SrSnS2 [Pm] was studied in MS1, where its harmonic mean of the directional hole effective masses equals 0.201 m_0.
MgZn$_2$O$_3$ [I4/mmm, no. 139] ((001) biaxial strain, ε = +1.5%) was studied in WC, where its strain-induced change in total energy equals 3.854 meV per atom and its mean biaxial stress (tension positive) equals 4.215 GPa.
Ti$_4$Co$_7$Ni [P2/m, no. 10] was studied in TM (remark: doubtful: it includes the strain energy of another functional's geometry), where its E$_f$ equals -0.28 eV atom⁻¹.
Within rVV10, Al$_4$Te$_2$SeS [R3m, no. 160] (remark: without LO-TO splitting) is found to have a highest optical phonon frequency at Γ of 431 1/cm.
SiP [C2/m, no. 12] (+3% strain along [010], no Poisson relaxation) was studied in r2SCAN+D4, where its strain-induced change in total energy equals 9.599 meV per atom and its longitudinal stress in uniaxial tension (+) or compression (−) equals 4.794 GPa.
Tl$_2$SnCd$_2$Te$_4$ [C2/m, no. 12] (at the lattice parameters of Tl$_2$SnZn$_2$Te$_4$) was studied in DFT (r2SCAN) (remark: without LO-TO splitting), where its highest optical phonon frequency at Γ equals 158 1/cm.
rocksalt CdO was studied in revTPSS, where its volume per atom equals 13.2 Å3/atom. In the lab, it shows a volume of 12.94 Å³/atom (diffraction).
Within HSE06+D3, Cu$_2$SnCl$_6$ [R$\bar{3}$, no. 148] is found to have a calculated bandgap energy of 2.31 eV.
TaV2W3 [Amm2] (on the lattice of TaNb2W3) was studied in DFT (r2SCAN), where its bulk resistivity at room temperature equals 19.6 μΩ-cm.
Within DFT (r2SCAN), D022 NbAl$_3$ [I4/mmm, no. 139] ((110) biaxial strain, ε = -1.6%) is found to have a calculated bandgap energy of 0.00 eV. In the lab, unstrained NbAl3 (tI8 (Al3Ti type), I4/mmm) shows a band gap of 0 eV (a metal, no gap).
HfScCu [P4/nmm, no. 129] was studied in hybrid DFT (HSE06), where its calculated bandgap energy equals 0.00 eV.
TaMo$_4$ [P$\bar{1}$, no. 2] was studied in r2SCAN+SOC, where its volume per atom equals 16.0 Å3/atom.
Within rVV10, Pb$_4$Mg$_2$S$_3$Se$_3$ [C2/m, no. 12] (remark: doubtful) is found to have an effective mass of electrons of 0.22 m_0.
Within hybrid DFT (HSE06), MgHgTe2 [Pmn21] is found to have a lowest ω$_{opt}$(Γ) (< 0 if imaginary) of 24.15 1/cm.
Tl$_2$SiSe$_3$ [P$\bar{1}$, no. 2] ((001) biaxial strain, ε = -1.6%) was studied in DFT (r2SCAN), where its strain-induced change in total energy equals 1.660 meV per atom and its mean biaxial stress (tension positive) equals -0.546 GPa.
NaLi$_2$AgSr$_2$S$_4$ [Cm, no. 8] was studied in DFT (LDA), where its effective mass of electrons equals 0.25 m_0.